r²SCAN gives SrAgVF₆ (space group P-31c) a largest atomic spin magnetic moment of 1.850 Bohr magnetons.
GGA-PBE gives CuWO₄ (space group P-1) ([010] axis strained uniaxially by -1%) a largest atomic spin magnetic moment of 0.610 Bohr magnetons, an energy relative to the unstrained structure of 0.569 meV/atom and a tension-positive uniaxial stress of -1.416 GPa. As measured, unstrained CuWO4 (triclinic cuproscheelite, P-1) has an ordered moment of 0.67 μB (for Cu).